Computed values

Q: What does LDA give for CoNiSi₄ (R3̄m) (-2% biaxial strain in the (10-10) plane)?
A: The mean density of states in a window of roughly ±0.4 eV centred on E_F is 0.204 states/eV per atom.

Q: What does PBEsol give for TaHfPt₂Te₈ (P2/m)?
A: The calculated energy gap is 0.00 eV.

Task: estimate the PET-OMat-S (machine-learned potential) result for Ti₂GeSi₃ (P2/c) (+1% biaxial strain in the (001) plane).
Answer: elastic strain energy 2.314 meV per atom and mean biaxial stress (tension positive) 2.481 GPa

Task: estimate the SevenNet-l3i5 (machine-learned potential) result for ZrTaNb₂N₄ (Pmm2).
Answer: lowest ω_opt(Γ) (< 0 if imaginary) 122.6 cm^-1

Q: What does PBE give for Cu₆SbAsS₈ (Pm) (-2.4% biaxial strain in the (100) plane)?
A: The average volume per atom is 18.7 A^3/atom.

Q: What does PET-OMat-S (machine-learned potential) give for YFeO₃ (Pm3̄m)?
A: The polycrystalline shear modulus in the Voigt-Reuss-Hill approximation is 82.83 GPa, the VRH Young's modulus is 192.3 GPa, the C11 is 226.9 GPa, the C12 is 28.26 GPa, the C44 is 73.35 GPa and the Poisson's ratio (Voigt–Reuss–Hill average) is 0.161.

Task: estimate the SevenNet-l3i5 (machine-learned potential) result for α-cristobalite SiO₂ (P4₁2₁2) (at 4 GPa).
Answer: average volume per atom 12.8 A^3/atom
Experiment gives SiO2 (P41212) at ambient pressure a volume of 14.27 Å³/atom (296 K, diffraction).

Q: What does HSE06@PBE give for Pb₂LaTaO₆ (C2/m) (on the lattice of Ba2LaTaO6)?
A: The calculated smallest direct gap is 3.130 eV.

Q: What does PBE give for CuGa (Pm3̄m) (remark: doubtful: it includes the strain energy of another functional's geometry)?
A: The formation energy from the elements is 0.06 eV atom⁻¹.

Q: What does RPBE give for NaSnN (P63mc)?
A: The average volume per atom is 19.0 A^3/atom.
Measurements on it find a volume of 17.44 Å³/atom (220 K, diffraction).

Task: estimate the PET-OMAD-S (machine-learned potential) result for Y₆ScGaN₈ (P2/m) (-1.2% biaxial strain in the (001) plane).
Answer: elastic strain energy 4.494 meV per atom and mean biaxial stress (tension positive) -4.576 GPa

Q: What does HSE06@PBE give for InGaN₂ (P6₃mc) (at 6 GPa)?
A: The calculated energy gap is 1.45 eV.
Experimentally, In0.5Ga0.5N (alloy, wurtzite, P63mc) has a band gap of 1.75 eV (film, 295 K, optical absorption).

Q: What does PBE give for CLYC (Cs₂LiYCl₆) (-2.4% uniaxial strain along [001], other dimensions held) (remark: without LO-TO splitting)?
A: The highest Γ-point phonon frequency is 274 cm^-1.

Q: What does PBE give for Mg₂Zn₃S₄Se (R3m)?
A: The length of lattice vector a is 3.952 angstrom, the c is 48.68 angstrom, the ρ_calc is 3.420 g/cm³ and the mean nearest-neighbor separation is 2.399 angstrom.

Q: What does rev-vdW-DF2 give for Al3B5As8 (Pmm2)?
A: The average volume per atom is 21.1 A^3/atom.

Q: What does PBEsol give for CsCl-type RhMg (Pm3̄m)?
A: The formation energy from the elements is -0.39 eV atom⁻¹.